We ran r2SCAN on O32Sr2Th5V8 (No. 81) and found that its volume is 13.3 Å³ per atom.
We ran r²SCAN+U on Cu2O3Pt (No. 66) (temperature: 300) (remark: without scattering by spins) and found that its largest eigenvalue of κ_lat (r2SCAN+U, phonon BTE, T = 300 K) is 47.47 W/m·K, its r2SCAN+U BTE mean phonon thermal conductivity at 300 K neglecting phonon-isotope scattering is 42.83 W/m·K, its κL along a at 300 K (BTE, r2SCAN+U) is 47.47 W/m·K, its lattice thermal conductivity along the b axis at 300 K (BTE, r2SCAN+U) is 31.91 W/m·K and its κL along c at 300 K (r2SCAN+U, phonon BTE) is 46.05 W/m·K.
We ran r2SCAN on CNRe6 (No. 187) and found that its volume is 12.3 Å³ per atom.
When La4O27Ti2W7 (No. 150) (wavelength: 633, thickness: 10) is calculated with r²SCAN, from the optical spectrum, the plasma frequency of the conduction electrons is 2.77 eV.
When As2CaGaSi5Zn (No. 164) (temperature: 300) is calculated with Boltzmann equation in r²SCAN, the average κL at 300 K (BTE, r2SCAN) is 12.49 W/m·K, the r2SCAN average phonon linewidth-to-frequency ratio at 300 K is 1.0 % and the coherence fraction κC/(κP + κC) at 300 K from r2SCAN BTE calculations is 5.93 %.
When BeFe2Si2Ti (No. 12) is calculated with r²SCAN with spin-orbit coupling, the signed inversion gap at the r2SCAN level (positive if normal, negative if inverted) is -0.40 eV.
We ran r2SCAN on Cl6SnTi (No. 148) and found that its high-frequency dielectric constant ε∞ (r2SCAN) is 6.34.
When B2Be6S (No. 71) is calculated with r2SCAN, the calculated band gap Eg is 0.00 eV.
We ran rev-vdW-DF2 on RhSBr (Pmmn) and found that its theoretical density is 5.41 g/cm^3 and its DOS at the Fermi level is 0.076 per eV per atom.
We ran evGW0 on Br2ClSc (No. 71) and found that its calculated band gap Eg is 5.50 eV.
We ran r²SCAN+rVV10 on CaPb4Se5 (No. 139) and found that its volume is 28.4 Å³ per atom.
When In5Te6 (C2/m) is calculated with the Boltzmann equation for a metal (r²SCAN, scaled by Ziman's formula, with PBEsol's spin-orbit correction), the phonon-limited resistivity at 77 K from the Ziman formula (r2SCAN, including any spin-orbit correction) is 8.38 uOhm cm.
When an AlGaS3(310) slab (No. 8) is calculated with r²SCAN+rVV10, the surface energy is 0.67 J m⁻².
We ran r2SCAN on the (110) surface of CaNb2O6 (Pbcn) and found that its surface energy is 1.01 J m⁻².
We ran HSE06 on Cd5HgO6 (No. 12) and found that its net magnetic moment μ is 0.00 Bohr magnetons per atom.
We ran r²SCAN+rVV10 on SnGe4Te5 (R3m) and found that its net magnetic moment μ is 0.00 Bohr magnetons per atom.
We ran DFT (r²SCAN) on CaCuO2 (No. 123) (start: r²SCAN) and found that its band gap of the r2SCAN starting point for G0W0 is 0.41 eV.
When HgSb3Zn2 (No. 14) is calculated with AMSET without the carriers' screening of phonons (r²SCAN's bands fitted to HSE06's, with spin-orbit coupling), the POP share of the total hole scattering rate at 600 K (pure crystal) is 89 %, the best-to-worst-axis S²σ ratio at 600 K from AMSET, at the hole concentration that maximises the best-axis S²σ is 7.7, the p-type PF_max (AMSET, best axis, 600 K) is 78.2 μW/(cm K²), the σ (p = 10¹⁹ cm⁻³, 600 K, AMSET) is 92 S/cm and the μp from AMSET at 600 K and 10¹⁹ holes/cm³ is 57 cm²/(V s).
When As2Be3Po2Si (No. 115) (temperature: 300) is calculated with r²SCAN+rVV10, the c-axis lattice thermal conductivity at 300 K from the Boltzmann transport equation with r2SCAN is 20.94 W/m·K.
We ran r2SCAN on Ba2GeS4 (Pnma) and found that its volume is 27.5 Å³ per atom. Measurements on it find a volume of 26.92 Å³/atom (diffraction).
We ran r2SCAN on Mo4Re3RuZr4 (No. 156) and found that its theoretical density is 11.01 g/cm^3, its decomposition energy (negative if stable) is 70 meV atom⁻¹, its cohesive energy is 6.40 eV atom⁻¹ and its DOS at the Fermi level is 0.91 per eV per atom.
We ran HSE06 on Hg2Se4Si (No. 82) and found that its calculated band gap Eg is 1.66 eV.
We ran r2SCAN on GaGeN3Zn (No. 21) (temperature: 300) and found that its κL along the highest-κ direction at 300 K (r2SCAN, BTE) is 79.46 W/m·K, its Tr(κL)/3 of the isotopically pure material at 300 K (BTE, r2SCAN functional) is 84.57 W/m·K, its τ_4ph⁻¹/τ_tot⁻¹ for heat-carrying modes (r2SCAN-BTE, T = 300 K) is 3.1 %, its phonon mean free path at 50% cumulative lattice thermal conductivity at 300 K (BTE, r2SCAN) is 380.7 nm, its lattice thermal conductivity along the a axis at 300 K from the Boltzmann transport equation with r2SCAN is 79.46 W/m·K and its BTE-calculated b-direction phonon thermal conductivity κph at 300 K in r2SCAN is 72.68 W/m·K.
We ran r²SCAN+rVV10 on As2Ga3GeSb (No. 44) and found that its incompressibility is 68 GPa.
When Ba2CoO6Sr (No. 2) is calculated with r²SCAN+U, the largest site-resolved magnetic moment is 2.94 μ_B, the spontaneous magnetization is 0.00 T and the energy of the lowest non-ferromagnetic order relative to the ferromagnetic state is -5 meV per magnetic atom.
We ran r2SCAN on the (02-21) surface of TmScO3 (R-3) and found that its surface energy is 1.55 J m⁻².
When Rh2WO6 (P-31m) (temperature: 300) is calculated with HSE06, the highest principal lattice thermal conductivity at 300 K from the Peierls–Boltzmann equation with the HSE06 hybrid functional is 34.91 W/m·K, the isotopically pure mean κL at 300 K (HSE06, BTE) is 33.03 W/m·K, the fraction of the scattering of heat-carrying phonons arising from four-phonon (4ph) processes in an HSE06 Boltzmann transport calculation at 300 K is 2.0 %, the Λ at κ_cum/κL = 0.5 (HSE06 phonon BTE, 300 K) is 84.7 nm, the a-axis lattice thermal conductivity at 300 K (BTE, HSE06) is 34.91 W/m·K and the lattice contribution to the thermal conductivity along b at 300 K (Boltzmann transport, HSE06 hybrid functional) is 34.91 W/m·K.
We ran r2SCAN on KTe2 (No. 44) and found that its energy width ΔE of the transparent range above the lowest plasmon resonance is 0.00 eV, its energy width of the hyperbolic regime is 2.62 eV, its metric chroma (C*) is 1, its L* is 80, its a* value is 0.00 and its CIE b* is 1.
We ran HSEsol on BaHf2PbS6 (No. 11) and found that its volume is 23.2 Å³ per atom.
When LiO3Sc2 (No. 71) (spin-orbit: if heavy) is calculated with phonons alone in r²SCAN, at 300 K, the phonon-limited electrical resistivity at 300 K is 26.09 uOhm cm and the electron mean free path λ at 300 K (r2SCAN, with any SOC correction) is 5.8 nm.
When TlSc3Te5 (C2/m) is calculated with HSE06, the net magnetic moment μ is 0.00 Bohr magnetons per atom.
When AgAsGa2P4 (No. 121) is calculated with r²SCAN with the gap of HSE06, with independent particles, the largest principal refractive index at 1550 nm is 3.56.